How well do first-principles methods describe Cs2AgCl3 (Pnma)?

Volume: experiment: 34.51 Å³/atom (diffraction) | calculated: r2SCAN+rVV10 33.67 Å³/atom